crystal  symmetry  system  functional  result  expt.
wurtzite GaAs  -  -  SCAN  Hill shear modulus 46.61 GPa; Young's modulus (Voigt–Reuss–Hill average) 115.9 GPa; C11 143.3 GPa; C12 48.66 GPa; C13 31.59 GPa  GaAs (F-43m): Young's modulus = 116 GPa; GaAs (phase not stated): shear modulus = 46.6 GPa (isotropic average)
Pb2SSe  R-3m  -  PET-OMat-S (machine-learned potential)  Hill shear modulus 24.32 GPa; Young's modulus (Voigt–Reuss–Hill average) 62.45 GPa; C11 79.47 GPa; C12 27.16 GPa; C13 38.28 GPa; C33 66.81 GPa  -
Sn2PbSi5  Cmm2, orthorhombic  -  PET-OMAD-S (machine-learned potential)  Hill shear modulus 26.93 GPa; Young's modulus (Voigt–Reuss–Hill average) 70.41 GPa; Poisson's ratio νH in the Hill approximation 0.307; aggregate compressional wave velocity VP 4.500 km/s; transverse elastic wave velocity in the polycrystal 2.373 km/s; ΘD (elastic) 268.7 K  -
FeTaO2Se2  P2/m, monoclinic  -  PET-OMat-S (machine-learned potential)  Hill shear modulus 46.15 GPa; Young's modulus (Voigt–Reuss–Hill average) 120.3 GPa; Poisson's ratio νH in the Hill approximation 0.304; aggregate compressional wave velocity VP 4.821 km/s; transverse elastic wave velocity in the polycrystal 2.560 km/s; ΘD (elastic) 332.7 K  -
AgNiAl2  P-6m2  -  PET-OMat-S (machine-learned potential)  Hill shear modulus 39.69 GPa; Young's modulus (Voigt–Reuss–Hill average) 104.7 GPa; C11 133.3 GPa; C12 76.49 GPa; C13 62.73 GPa; C33 205.6 GPa  -
Cd5BeS3Se3  P3m1, trigonal  -  MACE-MPA-0 (machine-learned potential)  Hill shear modulus 14.95 GPa; Young's modulus (Voigt–Reuss–Hill average) 40.72 GPa; C11 70.59 GPa; C12 37.79 GPa; C13 33.32 GPa; C33 93.88 GPa  -
zinc-blende CdSe  -  cell parameters taken from HgSe  MACE-MPA-0 (machine-learned potential)  Hill shear modulus 13.22 GPa; Young's modulus (Voigt–Reuss–Hill average) 35.24 GPa; C11 45.05 GPa; C12 30.04 GPa; C44 19.31 GPa; Poisson's ratio νH in the Hill approximation 0.332  CdSe (F-43m): Young's modulus = 53 GPa (film, on GaSb (211)B substrate, nanoindentation); unstrained CdSe (P63mc): shear modulus = 15.3 GPa, Poisson's ratio = 0.38 (polycrystal, 295 K, from pulse-echo speeds of sound)
Sc5C3N  P63mc, hexagonal  -  PET-OMat-S (machine-learned potential)  Hill shear modulus 42.13 GPa; Young's modulus (Voigt–Reuss–Hill average) 112.9 GPa; C11 168.6 GPa; C12 112.0 GPa; C13 83.16 GPa; C33 167.5 GPa  -
YSc3InN5  R3m, rhombohedral  -  SevenNet-0 (machine-learned potential)  Hill shear modulus 86.48 GPa; Young's modulus (Voigt–Reuss–Hill average) 223.4 GPa; C11 307.5 GPa; C12 126.8 GPa; C13 110.6 GPa; C33 298.1 GPa  -
SiGe  Imm2, orthorhombic  -  PET-OMat-S (machine-learned potential)  Hill shear modulus 52.99 GPa; Young's modulus (Voigt–Reuss–Hill average) 127.7 GPa  -
LiAgS  F-43m, cubic  -  MS2  Hill shear modulus 17.31 GPa; Young's modulus (Voigt–Reuss–Hill average) 47.22 GPa; C11 82.91 GPa; C12 45.44 GPa; C44 16.42 GPa  -
Li3VS4  P-43m, cubic  -  PET-OMat-S (machine-learned potential)  Hill shear modulus 5.48 GPa; Young's modulus (Voigt–Reuss–Hill average) 14.23 GPa; C11 29.76 GPa; C12 2.82 GPa; C44 2.69 GPa; Poisson's ratio νH in the Hill approximation 0.299  -